DFT results

CeCo3B2 (space group P6/mmm) by vdW-DF3-opt2 => formation energy from the elements -0.5 eV per atom
spinel iron orthogermanate by DFT-PBEsol => Fe spin moment 3.34 Bohr magnetons; vs measured: ordered moment 4.05 μB (for Fe, the largest amplitude of a modulated moment, at 1.8 K, by neutron diffraction, on a powder)
A15 niobium-tin by optB86b-vdW => magnetization M 0.0 μB/atom
fcc calcium (space group Fm-3m) by optB86b-vdW => magnetization M 0.0 μB/atom
pyrite FeS2 (space group Pa-3) by r²SCAN+rVV10 => a 5.386 Å; vs measured: a = 5.42 Å (C2 (pyrite type), diffraction)
PtPb (space group P63/mmc) by DFT-r2SCAN => average volume per atom 22 Å3/atom; vs measured: volume 21.49 Å³/atom (diffraction)
Cr23C6 (space group Fm-3m) by DFT-HSE06 => computed E_gap 0.0 eV; vs measured: band gap 0 eV (metallic, no gap)
A15 Cr3Ga by r²SCAN0 => a 5.006 Å; vs measured: a = 4.652 Å
B2 HfCo (space group Pm-3m) by B3LYP => a 3.222 Å; vs measured: a = 3.165 Å (primitive cubic, powder, mechanically alloyed)
CsYZnSe3 (space group Cmcm) by HSEsol => a 4.112 Å, b 15.831 Å, lattice parameter c 10.854 Å; vs measured: a = 4.141, b = 15.815, c = 10.928 Å (153 K, diffraction, on the paper's own axes)
NaGe3P3 (space group Pmc2_1), on the r2SCAN structure by r²SCAN0 => computed E_gap 2.6 eV; vs measured: optical gap 2.06 eV (at an unstated temperature, by diffuse reflectance)
diamond cubic tin by LAK (remark: the same as without the splitting, since it has no polar mode) => highest vibrational frequency at Γ including longitudinal-transverse optical splitting 176 cm⁻¹; vs measured: zone-centre LO phonon 200 cm⁻¹ (298 K, semiconducting form)